Computed values

triclinic Ru₂P₂SeS (P-1), P-1-ordered, unlike-pair fraction 57%
functional: r2SCAN meta-GGA
average volume per atom: 16 Å³ per atom

C10H6Te2 (P-1)
functional: HSE06+D3
average volume per atom: 13 Å³ per atom
observed: volume = 13.11 Å³/atom (298 K, diffraction)

orthorhombic Ca₄PbBi₂O₂ (Pmm2)
functional: r2SCAN meta-GGA
average volume per atom: 25 Å³ per atom

Sc2LiGa2 (P4/mbm)
functional: r2SCAN meta-GGA
average volume per atom: 19 Å³ per atom